| Formula | Symmetry | Case | Functional | Remark | Result | expt. |
|---|---|---|---|---|---|---|
| NbW | P3m1 | - | PET-OMAD-S (machine-learned potential) | - | V/N 17.1 Å3/atom | - |
| η2-AlCu | C2/m | (100) in-plane biaxial strain of -1.2% | PET-MAD-S 1.6 (machine-learned potential) | - | strain energy per atom 2.991 meV atom⁻¹; average in-plane stress (tensile positive) -2.892 GPa | - |
| orthorhombic SnS | Pnma | (100) in-plane biaxial strain of -2.4% | r²SCAN | - | calculated band-gap energy 0.64 eV | unstrained SnS (orthorhombic (GeS-type, Pnma)): band gap = 1.16 eV (single crystal, 20 K, x-polarised optical absorption) |
| GeTe | F-43m | - | LDA | - | energy difference ΔE vs. the rock salt (B1) structure 371.5 meV atom⁻¹ | - |
| 27R-SiC | R3m | -2.4% uniaxial strain along [1-100] | GFN1-xTB (tight binding) | - | effective mass of electrons 0.57 m_e | unstrained SiC (α, P63mc): electron mass = 0.6 m_e (averaged effective mass) |
| KLaRu2O6 | P4/mmm | - | SevenNet-0 (machine-learned potential) | - | bulk modulus B 151 GPa | - |
| La2CdMoO6 | R-3 | - | PBEsol | - | V/N 13.7 Å3/atom | - |
| Al1 F3 | Pm-3m | (001) in-plane biaxial strain of -1% | r²SCAN | - | V/N 11.4 Å3/atom | unstrained Al1 F3 (R-3c): volume = 10.92 Å³/atom (diffraction) |
| SrPbTiSnO6 | R3m | +1.5% uniaxial strain along [0001], other dimensions held | PBE | - | calculated band-gap energy 2.76 eV | - |
| Nb2 O9 Pb3 Zr1 | P4mm | uniaxial strain ∥ [001]: +0.8% | PBEsol | - | lattice parameter a 4.070 Å; lattice constant c 12.39 Å; calculated density 8.434 g/cm3; ⟨dNN⟩ 2.146 Å; minimum distance from O to its nearest neighbors 1.966 Å; longest O–neighbour distance in the first coordination sphere 2.224 Å | - |
| InGa6AlN8 | Pm | -1% biaxial strain in the (010) plane | PBEsol | - | strain energy per atom 2.687 meV atom⁻¹; average in-plane stress (tensile positive) -3.655 GPa | - |
| I2 Mg4 N1 Sb1 | I-4m2 | - | LDA | doubtful | density of states within about 0.2 eV of the Fermi energy 0.069 states/eV per atom | - |
| Ga1 N2 Y1 | P4/mmm | - | HSE06 | - | calculated band-gap energy 0.00 eV | - |
| AuAg2Sn | Ama2 | - | SevenNet-l3i5 (machine-learned potential) | - | bulk modulus B 69 GPa | - |
| HfZr3O8 | Cmmm | - | SevenNet-0 (machine-learned potential) | - | V/N 11.3 Å3/atom | - |
| Ba2PCl | R-3m | - | LDA | without LO-TO splitting | ω_max(Γ) 224 cm⁻¹ | - |
| Ba1 Cr1 Sb2 | I4/mmm | under 3 GPa pressure | PBEsol | - | V/N 27.1 Å3/atom | - |
| Al5 As3 P2 | R3m | - | PBE+D3(BJ) | - | formation energy from the elements -0.49 eV per atom | - |
| Cu8S5Se3 | P3m1 | - | vdW-DF-cx | doubtful: it includes the strain energy of another functional's geometry | formation energy from the elements -0.10 eV per atom | - |
| Hf3 O8 Zr1 | Pmm2 | - | r²SCAN | doubtful: it includes the strain energy of another functional's geometry | formation energy from the elements -3.74 eV per atom | - |
| Ge1 S1 | - | nanosheet, uniaxially strained in-plane by +0.8%, normal to a shortest lattice vector | LDA | - | ionization potential 5.04 eV | - |
| Ag3 I4 Na1 | P-43m | - | PBE | - | calculated band-gap energy 1.81 eV | - |
| O5 Ta2 | Pbam | - | B3LYP | - | calculated min. direct gap 4.768 eV | O5 Ta2 (Amm2): band gap = 4.0 eV (powder, diffuse reflectance) |
| Si2 Ti1 V1 | Cmmm | uniaxial strain ∥ [001]: -1.5% | MACE-MPA-0 (machine-learned potential) | - | V/N 13.7 Å3/atom | - |